L10 TiAl | DFT (LDA) | minimum optical phonon frequency ω$_{min}$ at the Γ point (imaginary modes negative): 274.1 cm-1
ZnHg$_5$Se$_4$Te$_2$ [P3m1] | optPBE-vdW | bulk modulus B$_0$: 39 GPa
TiTa$_2$Ru [F$\bar{4}$3m], 9 GPa | PET-OMat-S (machine-learned potential) | minimum optical phonon frequency ω$_{min}$ at the Γ point (imaginary modes negative): 171.8 cm-1
MgBeGe2P4 [I-4], -2.4% biaxial strain in the (001) plane | DFT-r2SCAN | energy relative to the unstrained structure: 9.458 meV atom⁻¹ | avg. in-plane stress (+ = tension): -3.307 GPa
2H-WSe$_2$, shear strain of +6.75% between the [1$\bar{1}$00] and [11$\bar{2}$0] directions | DD-RSH-CAM+SOC | theoretical smallest direct gap: 1.759 eV; vs experiment: unstrained WSe2 (P63/mmc): smallest direct gap = 1.62 eV (spectroscopic ellipsometry)
A15 Ta$_3$Pt | optB88-vdW | ΔE$_f$: -0.40 eV atom⁻¹
Sr2Ca [I4/mmm] | OFR2 | theoretical electronic band gap: 0.00 eV
AlBN$_2$ [Cm], -0.5% equibiaxial strain in (100) | r²SCAN+rVV10 | theoretical electronic band gap: 3.60 eV
HfRu$_3$B [Pm$\bar{3}$m] | DFT-HSE06 | atomic volume: 13.5 Å³/atom
TlSbF$_4$ [C2], +1% equibiaxial strain in (001) | revTPSS | theoretical smallest direct gap: 4.397 eV
Cs$_2$AcLaSe$_4$ [P2/m] | DFT-r2SCAN | ΔE$_f$: -2.10 eV atom⁻¹
Sr2AlO4 [I4/mmm] | DFT-PBEsol | ΔE$_f$: -2.75 eV atom⁻¹
ZrTi$_2$PdO [I4/mcm] | HISS | DOS within ~0.2 eV of E$_F$: 0.507 states/eV per atom
MgScZnPt [P4mm] | PET-MAD-S 1.6 (machine-learned potential) | bulk modulus B$_0$: 78 GPa
NiB [Cmcm] | TM | DOS within ~0.2 eV of E$_F$: 0.281 states/eV per atom | average Fermi velocity: 4.900 10⁵ m/s
HfPtAu$_2$ [P4/mmm] | vdW-DF2 (remark: doubtful: it relaxed to a cell whose proportions differ from the given one's by over 8%; without LO-TO splitting) | highest-frequency Γ mode without LO–TO splitting: 141 cm-1